## CsKSSe (P3m1)
SevenNet-0 (machine-learned potential) results
compression modulus: 14 GPa

## InCrO3 (Pnma), (001) surface, 10.3 Å film
LDA+U results
remark: not the ground state; doubtful: it includes the strain energy of another functional's geometry
surface energy γ: 1.93 J/m^2

## SrCaSiO4 (P21/m), Sb substituting for Si, 1 in 4
HSE06 results
a-axis lattice constant: 5.649 angstrom
unit-cell parameter b: 5.792 angstrom
unit-cell parameter c: 6.745 angstrom
mean dopant-site bond length (CN = 4): 1.955 angstrom
relative change in volume per atom: 5.662 %

## MgZn3S2Se2 (Pm), neutral Mg-on-Zn antisite (site 3 of 3), 32-atom cell, from the pure elements
r2SCAN results
E_form: -1.29 eV

## IrO2 (P42/mnm), Te substituting for Ir, 1 in 16
r2SCAN+D3(BJ)-ATM results
ΔE_sub: 0.90 eV

## LaNiAgSi2 (P4/nmm), (100) surface, 8.3 Å film
r2SCAN results
surface energy γ: 1.45 J/m^2

## AlGa₃P₃Sb (R3m), (11-20) surface plane, d_slab = 6.0 Å
MACE-MPA-0 (machine-learned potential) results
surface energy γ: 0.59 J/m^2

## Bi₂O₂Se (C2/c), (001) surface plane, d_slab = 8.6 Å
r2SCAN results
surface energy γ: 0.43 J/m^2

## CaH₆IrNa (F-43m), neutral V_Ir, 72-atom supercell, referenced to the pure elements
HSE06 results
remark: doubtful: it includes the strain energy of another functional's geometry
E_form: 9.91 eV

## Cl₆NbRb₂ (Fm-3m)
r2SCAN results
a-axis lattice constant: 10.07 angstrom
observed: a = 10.074 Å (300 K, powder X-ray diffraction)

## Ge₂SiSn₃ (Cm), (010) surface plane, H-capped slab of thickness 8.6 Å
r2SCAN results
surface energy γ relative to the bulk crystal and gas-phase H₂: 0.389 J/m^2

## As₂HgK₂Na₂ (R-3m), (11-20) surface plane, d_slab = 13.3 Å
PET-OMAD-S (machine-learned potential) results
surface energy γ: 0.27 J/m^2

## Br₂Cs (I4/mmm), (110) surface plane, d_slab = 6.9 Å
MS1 results
calculated lowest direct band-gap energy E_dir: 2.799 eV

## rhombohedral GaLaO₃, Mo_Ga, substituted fraction x = 1/8
HSE06 results
remark: doubtful
calculated maximum gap around the Fermi energy: 3.143 eV
observed: undoped GaLaO3 (orthorhombic perovskite, Pnma): band gap 4.4 eV

## Mo6SbAs (Pm-3)
SevenNet-0 (machine-learned potential) results
ΔH_f: -0.08 eV/atom

## Br₂CaClNa (Cmcm), neutral V_Br, 30-atom supercell
HISS results
calculated maximum gap around the Fermi energy: 4.184 eV
calculated energy separation between the highest filled and lowest empty states: 0.915 eV
total magnetic moment per cell: 1 Bohr magnetons
maximum local spin moment: 0.069 Bohr magnetons